Simulation summary

PET-OMAD-S+D3(BJ) (machine-learned potential) gives monoclinic Si2Se3S in #5 (remark: doubtful: it relaxed to a cell whose proportions differ from the given one's by over 8%) a K_0 of 29 GPa.
hybrid DFT (HSE06) predicts that CaNiCu2 in R3m has an elastic modulus C13 of 21.59 GPa, an elastic modulus C33 of 89.84 GPa, an elastic modulus C44 of 13.37 GPa, a Poisson's ratio (Hill) of 0.309, a longitudinal wave velocity of the polycrystalline aggregate of 4.315 km/s and a polycrystalline transverse sound velocity of 2.268 km/s.
DFT (PBEsol) gives orthorhombic MgHg3Se3Te in #25 a ΔE_f of -0.4 eV/atom.
MACE-MPA-0 (machine-learned potential) gives hexagonal TaTiGe in #189 a K_0 of 195 GPa.
N12 gives monoclinic Li2Al in #12 a density of electronic states g(E) within roughly 0.2 eV on either side of the Fermi level of 0.300 states/eV per atom.
In the lab, Fe (Im-3m) shows a Poisson's ratio of 0.29 (polycrystal, 295 K), a longitudinal speed of sound of 5.92 km/s (acoustic wave velocities) and a transverse speed of sound of 3220 m/s, or 3.22 km/s. In the lab, Fe (phase not stated) shows a Debye temperature of 467 K (calorimetric, approximate high-temperature limit). PET-OMAD-S (machine-learned potential) gives ε-elemental iron an elastic modulus C44 of 154.0 GPa, a Poisson's ratio (Hill) of 0.260, a longitudinal wave velocity of the polycrystalline aggregate of 7.565 km/s, a polycrystalline transverse sound velocity of 4.311 km/s and an elastic-constant Debye temperature T_D of 666.3 K.
DFT (PBEsol) predicts that monoclinic SrZrSi2O7 in #5 has a K_0 of 135 GPa.
hybrid DFT (HSE06) gives tetragonal Sr2CuO4 in #139 a mean atomic volume of 13 Å3/atom.
HSEsol predicts that In2Ga2AsSb3 in P-4m2 has a mean atomic volume of 29 Å3/atom.
DFT (r2SCAN) gives orthorhombic CdMgS2 in #31 a static dielectric constant of 7.
r2SCAN+D3(BJ) predicts that In2PAs in R3m (+3% biaxial strain in the (0001) plane) has a calculated E_gap of 0.2 eV.
rVV10 predicts that hexagonal PbSTe in #186 (lattice parameters set to SnSTe values) has an average nearest-neighbor distance of 2.929 Å and a mean bond length between the Pb site and its 6 nearest neighbours of 3.022 Å.
PET-MAD-S 1.6 (machine-learned potential) predicts that tetragonal AgPdSn2 in #123 has a lowest zone-center optical phonon frequency (negative if imaginary) of 28.75 cm^-1.
As measured, unstrained La2CuO4 (Cmce) has a volume of 13.58 Å³/atom (diffraction). vdW-DF3-opt1 gives T′-lanthanum copper oxide ((001) in-plane biaxial strain of -1%) a mean atomic volume of 14 Å3/atom.
PET-OMAD-S (machine-learned potential) gives rhombohedral Ti2SiN in #166 a lowest zone-center optical phonon frequency (negative if imaginary) of 170.4 cm^-1.
DFT (PBEsol) gives tetragonal Na5AuO2Te in #123 (remark: without LO-TO splitting) a maximum zone-center phonon frequency (no LO-TO splitting) of 609 cm^-1.